Computed values

NiAs-type titanium arsenide, 4 GPa by r2SCAN => phonon-induced electrical resistivity parallel to the basal plane at 300 K 45.22 uOhm cm, c-axis electron-phonon resistivity at 300 K 20.44 uOhm cm, electron-phonon coupling parameter 0.332, electronic mean free path at T = 300 K 4.223 nm
BaSr2Mg (P4mm), on the lattice of BaSr2Zn by r2SCAN => phonon-induced electrical resistivity parallel to the basal plane at 300 K 53.58 uOhm cm, c-axis electron-phonon resistivity at 300 K 63.62 uOhm cm, electron-phonon coupling parameter 0.360, electronic mean free path at T = 300 K 5.314 nm
Al2LaPtGa (I4mm) by r2SCAN => phonon-induced electrical resistivity parallel to the basal plane at 300 K 23.44 uOhm cm, c-axis electron-phonon resistivity at 300 K 41.75 uOhm cm, electron-phonon coupling parameter 0.514, electronic mean free path at T = 300 K 6.700 nm
AlB2 (P6/mmm) by r2SCAN => phonon-induced electrical resistivity parallel to the basal plane at 300 K 4.214 uOhm cm, c-axis electron-phonon resistivity at 300 K 3.533 uOhm cm, electron-phonon coupling parameter 0.476, electronic mean free path at T = 300 K 27.21 nm
La2Ag3NiAl2 (P3m1) by r2SCAN => phonon-induced electrical resistivity parallel to the basal plane at 300 K 32.58 uOhm cm, c-axis electron-phonon resistivity at 300 K 159.5 uOhm cm, electron-phonon coupling parameter 0.614, electronic mean free path at T = 300 K 4.408 nm
Ta (Im-3m), -0.5% biaxial strain in the (111) plane by r2SCAN => phonon-induced electrical resistivity parallel to the basal plane at 300 K 14.20 uOhm cm, c-axis electron-phonon resistivity at 300 K 14.18 uOhm cm, electron-phonon coupling parameter 1.017, electronic mean free path at T = 300 K 3.381 nm [experiment: unstrained Ta (Im-3m): resistivity = 12.4 μΩ cm (bulk), resistivity = 13.1 μΩ cm (polycrystal, 293 K, handbook value), electron–phonon coupling constant = 0.7 (empirical, from tunnelling and Tc data)]
BaCaCu (P4/nmm), using the BaCaZn cell parameters by PBEsol => phonon-induced electrical resistivity parallel to the basal plane at 300 K 46.18 uOhm cm, c-axis electron-phonon resistivity at 300 K 53.03 uOhm cm, electron-phonon coupling parameter 0.483, electronic mean free path at T = 300 K 4.195 nm
Ti6ZnSb2 (P-62m) by r2SCAN => phonon-induced electrical resistivity parallel to the basal plane at 300 K 137.0 uOhm cm, c-axis electron-phonon resistivity at 300 K 24.02 uOhm cm, electron-phonon coupling parameter 0.205, electronic mean free path at T = 300 K 4.815 nm
TiCoSi (P-62m) by PBEsol => phonon-induced electrical resistivity parallel to the basal plane at 300 K 155.2 uOhm cm, c-axis electron-phonon resistivity at 300 K 56.56 uOhm cm, electron-phonon coupling parameter 0.424, electronic mean free path at T = 300 K 2.027 nm
ZrNiSi2 (P4mm) by PBEsol => phonon-induced electrical resistivity parallel to the basal plane at 300 K 20.04 uOhm cm, c-axis electron-phonon resistivity at 300 K 28.32 uOhm cm, electron-phonon coupling parameter 0.470, electronic mean free path at T = 300 K 6.880 nm
TiTa2Mo5 (I4/mmm) by r2SCAN => phonon-induced electrical resistivity parallel to the basal plane at 300 K 6.581 uOhm cm, c-axis electron-phonon resistivity at 300 K 6.437 uOhm cm, electron-phonon coupling parameter 0.329, electronic mean free path at T = 300 K 11.44 nm
Au2Sb (P6_3/mmc) by PBEsol => phonon-induced electrical resistivity parallel to the basal plane at 300 K 13.06 uOhm cm, c-axis electron-phonon resistivity at 300 K 19.01 uOhm cm, electron-phonon coupling parameter 0.539, electronic mean free path at T = 300 K 8.569 nm
IrPd (R-3m) by PBEsol => phonon-induced electrical resistivity parallel to the basal plane at 300 K 9.953 uOhm cm, c-axis electron-phonon resistivity at 300 K 7.428 uOhm cm, electron-phonon coupling parameter 0.441, electronic mean free path at T = 300 K 5.610 nm
Pd5CdSe (P4/mmm), on the lattice of Pd5InSe by r2SCAN => phonon-induced electrical resistivity parallel to the basal plane at 300 K 30.01 uOhm cm, c-axis electron-phonon resistivity at 300 K 22.44 uOhm cm, electron-phonon coupling parameter 0.279, electronic mean free path at T = 300 K 11.90 nm
HfScCu (P4/nmm) by r2SCAN => phonon-induced electrical resistivity parallel to the basal plane at 300 K 54.46 uOhm cm, c-axis electron-phonon resistivity at 300 K 92.60 uOhm cm, electron-phonon coupling parameter 0.737, electronic mean free path at T = 300 K 2.151 nm
LaCuZn2 (R3m) by r2SCAN => phonon-induced electrical resistivity parallel to the basal plane at 300 K 31.50 uOhm cm, c-axis electron-phonon resistivity at 300 K 98.12 uOhm cm, electron-phonon coupling parameter 0.823, electronic mean free path at T = 300 K 4.208 nm
BaAuGa2Si (I4mm) by r2SCAN => phonon-induced electrical resistivity parallel to the basal plane at 300 K 24.44 uOhm cm, c-axis electron-phonon resistivity at 300 K 53.62 uOhm cm, electron-phonon coupling parameter 0.580, electronic mean free path at T = 300 K 6.558 nm
MgZrCu (P4/nmm) by r2SCAN => phonon-induced electrical resistivity parallel to the basal plane at 300 K 13.03 uOhm cm, c-axis electron-phonon resistivity at 300 K 19.38 uOhm cm, electron-phonon coupling parameter 0.280, electronic mean free path at T = 300 K 12.12 nm
Ti2ZnSn (P4/mmm) by r2SCAN => phonon-induced electrical resistivity parallel to the basal plane at 300 K 33.13 uOhm cm, c-axis electron-phonon resistivity at 300 K 53.98 uOhm cm, electron-phonon coupling parameter 0.445, electronic mean free path at T = 300 K 3.438 nm
PdNiGa (P4/nmm) by r2SCAN => phonon-induced electrical resistivity parallel to the basal plane at 300 K 9.919 uOhm cm, c-axis electron-phonon resistivity at 300 K 10.94 uOhm cm, electron-phonon coupling parameter 0.246, electronic mean free path at T = 300 K 10.05 nm
RbCu4S3 (P4/mmm) by PBEsol => phonon-induced electrical resistivity parallel to the basal plane at 300 K 47.52 uOhm cm, c-axis electron-phonon resistivity at 300 K 376.5 uOhm cm, electron-phonon coupling parameter 0.252, electronic mean free path at T = 300 K 4.582 nm
Sr2CuGa3 (P-6m2) by r2SCAN => phonon-induced electrical resistivity parallel to the basal plane at 300 K 26.57 uOhm cm, c-axis electron-phonon resistivity at 300 K 156.3 uOhm cm, electron-phonon coupling parameter 0.539, electronic mean free path at T = 300 K 3.977 nm
SrRuGa (P4/nmm) by r2SCAN => phonon-induced electrical resistivity parallel to the basal plane at 300 K 38.91 uOhm cm, c-axis electron-phonon resistivity at 300 K 107.1 uOhm cm, electron-phonon coupling parameter 0.431, electronic mean free path at T = 300 K 4.436 nm
CaYSb (P4/nmm) by r2SCAN (remark: doubtful) => phonon-induced electrical resistivity parallel to the basal plane at 300 K 63.64 uOhm cm, c-axis electron-phonon resistivity at 300 K 138.5 uOhm cm, electron-phonon coupling parameter 0.206, electronic mean free path at T = 300 K 8.898 nm
SrGa3Al4 (P4/mmm) by r2SCAN => phonon-induced electrical resistivity parallel to the basal plane at 300 K 13.28 uOhm cm, c-axis electron-phonon resistivity at 300 K 72.95 uOhm cm, electron-phonon coupling parameter 0.326, electronic mean free path at T = 300 K 13.16 nm
BaSrPtGa (R3m) by PBEsol (remark: doubtful) => phonon-induced electrical resistivity parallel to the basal plane at 300 K 53.48 uOhm cm, electron-phonon coupling parameter 0.478
Hf2AlN (P6_3/mmc), using the Ti2AlN cell parameters by PBEsol => phonon-induced electrical resistivity parallel to the basal plane at 300 K 13.02 uOhm cm, c-axis electron-phonon resistivity at 300 K 16.10 uOhm cm, electron-phonon coupling parameter 0.270, electronic mean free path at T = 300 K 10.69 nm
Rh3Zn (P4/mmm), on the lattice of Cu3Zn by r2SCAN => phonon-induced electrical resistivity parallel to the basal plane at 300 K 6.843 uOhm cm, c-axis electron-phonon resistivity at 300 K 10.76 uOhm cm, electron-phonon coupling parameter 0.297, electronic mean free path at T = 300 K 9.526 nm
TaPtCu (P-6m2) by r2SCAN => phonon-induced electrical resistivity parallel to the basal plane at 300 K 24.85 uOhm cm, c-axis electron-phonon resistivity at 300 K 18.94 uOhm cm, electron-phonon coupling parameter 0.652, electronic mean free path at T = 300 K 4.316 nm
YSc2InN (P4/mmm) by r2SCAN => phonon-induced electrical resistivity parallel to the basal plane at 300 K 25.46 uOhm cm, c-axis electron-phonon resistivity at 300 K 25.53 uOhm cm, electron-phonon coupling parameter 0.195, electronic mean free path at T = 300 K 8.679 nm
Zr2N (P-31m) by r2SCAN => phonon-induced electrical resistivity parallel to the basal plane at 300 K 146.5 uOhm cm, c-axis electron-phonon resistivity at 300 K 95.37 uOhm cm, electron-phonon coupling parameter 0.690, electronic mean free path at T = 300 K 1.995 nm
TaVCSi (P-3m1) by r2SCAN => phonon-induced electrical resistivity parallel to the basal plane at 300 K 21.47 uOhm cm, c-axis electron-phonon resistivity at 300 K 24.76 uOhm cm, electron-phonon coupling parameter 0.390, electronic mean free path at T = 300 K 7.622 nm